triclinic C₃H₆N₈ (space group #2); rVV10; average volume per atom: 8 Å³ per atom; vs measured: volume 8.57 Å³/atom (150 K, diffraction)
Ti3Cr2 (space group I4/mmm); DFT-PBEsol; average volume per atom: 14 Å³ per atom
rhombohedral PbGe₃Te₄ (space group #160); BEEF-vdW; average volume per atom: 33 Å³ per atom
inverse Heusler Mn₂CoAl (space group #216); DFT-r2SCAN (remark: doubtful); average volume per atom: 13 Å³ per atom
trigonal InB₂P₂Sb (space group #156); DFT-r2SCAN; average volume per atom: 18 Å³ per atom
cubic IrRuZnGa (space group #216), biaxial ε∥ = -2%, (110) plane; DFT-r2SCAN; average volume per atom: 13 Å³ per atom
tetragonal ZrNb₂Mn (space group #123); vdW-DF2; average volume per atom: 18 Å³ per atom
hexagonal HfMoS₂Te₂ (space group #187); r2SCAN+rVV10; average volume per atom: 24 Å³ per atom